Crystal	Space group	Case	Theory	Remark	Result	expt.
cubic SiB$_{6}$	Pm-3m	-	PBEsol	doubtful: the gap is so narrow that the bands may be crossed or inverted	theoretical minimum direct band gap 0.563 eV	SiB6 (Pnnm): band gap 0.5 eV (approximate)
monoclinic thallium tin cadmium telluride Tl$_{2}$SnCd$_{2}$Te$_{4}$	C2/m	-	optB88-vdW	-	theoretical minimum direct band gap 1.046 eV	-
ScGe2NbO6	Amm2	-	r²SCAN	-	theoretical minimum direct band gap 3.247 eV	-
trigonal HgB$_{2}$C$_{8}$N$_{8}$	P-3m1	under biaxial strain of +1.5% in the (0001) plane	HSE06+D3	-	theoretical minimum direct band gap 6.559 eV; E$_{strain}$ 0.618 meV per atom; mean in-plane stress σ$_{∥}$ (positive = tensile) 0.632 GPa	-
monoclinic HgNO$_{2}$	P2$_{1}$/c	P = 3 GPa	DD-RSH-CAM+SOC	-	theoretical minimum direct band gap 3.282 eV	-
tetragonal Sr$_{2}$Mn$_{2}$OTe$_{2}$F$_{2}$	I4/mmm	under uniaxial strain of -1.5% in the [110] direction	EV93	-	theoretical minimum direct band gap 0.756 eV	-
monoclinic rubidium lutetium bismuth sulfide Rb$_{2}$LuBiS$_{4}$	P2/m	P = 4 GPa	DSH	-	theoretical minimum direct band gap 3.552 eV	-
Zr2SSe3	P-1	-	LDA	-	theoretical minimum direct band gap 0.320 eV	-
trigonal Cd$_{5}$S$_{4}$Te	P3m1	-	CAM-B3LYP	-	theoretical minimum direct band gap 3.235 eV	CdS0.8Te0.2 (alloy, wurtzite, P63mc): optical gap 2.0 eV (film, direct allowed transition, optical transmission)
chalcopyrite MgSiP$_{2}$	-	[100], [001] shear strain component = +1.5%	DSH	-	theoretical minimum direct band gap 2.188 eV	unstrained MgSiP2 (chalcopyrite, I-42d): band gap 2.34 eV (UV-vis-NIR transmittance)
MgTa2S6	C2/m	-	LDA	-	theoretical minimum direct band gap 1.425 eV	-
tetragonal BiSbO$_{4}$	I4$_{1}$/a	-	HISS	-	theoretical minimum direct band gap 4.715 eV; directionally averaged hole effective mass (harmonic mean) 1.391 m_0	-
trigonal Ga$_{6}$PAs$_{3}$Sb$_{2}$	P3m1	-	HSE06	-	theoretical minimum direct band gap 0.156 eV	-
orthorhombic MgZn$_{2}$SSe$_{2}$	Imm2	-	PBE0	-	theoretical minimum direct band gap 3.549 eV	-
tetragonal BeNaAgSiSe$_{4}$	I-4	under uniaxial strain of -0.8% in the [110] direction	HSE06	-	theoretical minimum direct band gap 2.698 eV	-
trigonal AlGa$_{3}$Se$_{4}$F$_{4}$	P3m1	in the unit cell of AlGa$_{3}$S$_{4}$F$_{4}$	HSE06+D3(BJ)	-	theoretical minimum direct band gap 4.136 eV	-
trigonal magnesium zinc fluoride MgZn$_{2}$F$_{6}$	P-31m	P = 16 GPa	HSE06	-	theoretical minimum direct band gap 7.931 eV	-
ilmenite-type ZnGeO3	R-3	-	LDA	-	theoretical minimum direct band gap 2.655 eV	-
scheelite-type LuVO$_{4}$	-	-	r2SCAN+rVV10	-	theoretical minimum direct band gap 3.050 eV	LuVO4 (I41/amd): band gap 3.87 eV (luminescence excitation spectra)
AlInCu2OSe3	P1	-	HSE06	-	theoretical minimum direct band gap 0.996 eV	-
trigonal scandium gallium nitride ScGa$_{5}$N$_{6}$	P3m1	-	r2SCANh	-	theoretical minimum direct band gap 3.171 eV	-
monoclinic magnesium silver gallium telluride MgAgGaTe$_{3}$	Cm	-	HSE06	-	theoretical minimum direct band gap 1.058 eV	-
tetragonal La$_{2}$GeMoO$_{8}$	I-4	under biaxial strain of +1.6% in the (001) plane	r2SCAN+SOC	-	theoretical minimum direct band gap 2.958 eV	-
trigonal magnesium zinc sulfide MgZn$_{2}$S$_{3}$	P3m1	-	HSE06	-	theoretical minimum direct band gap 3.513 eV	-
4H-ZnS	P6$_{3}$mc	under uniaxial strain of -0.8% in the [0001] direction	HSE12	-	theoretical minimum direct band gap 3.846 eV	unstrained ZnS (4H, P63mc): band gap 3.85 eV
Au2GeS3	Cc	-	vdW-DF-C09	-	theoretical minimum direct band gap 0.385 eV	-
rhombohedral MgZnSSe	R3m	-	HISS	-	theoretical minimum direct band gap 3.179 eV	-
monoclinic scandium indium aluminum nitride Sc$_{2}$InAl$_{3}$N$_{6}$	Pm	-	mTASK	-	theoretical minimum direct band gap 2.482 eV	-
cubic rubidium hafnium bromide Rb$_{2}$HfBr$_{6}$	Fm-3m	in the unit cell of Rb$_{2}$HfCl$_{6}$	rSCAN	-	theoretical minimum direct band gap 3.433 eV	-
wolframite-type ScTaO4	P2/c	-0.75% biaxial strain in the (010) plane	r²SCAN	-	theoretical minimum direct band gap 4.702 eV	-
K2Rb2SSe	P4mm	-	LDA	-	theoretical minimum direct band gap 1.767 eV	-
CaZr2TeO8	Cmmm	-1.5% biaxial strain in the (001) plane	PBEsol	-	theoretical minimum direct band gap 2.611 eV	-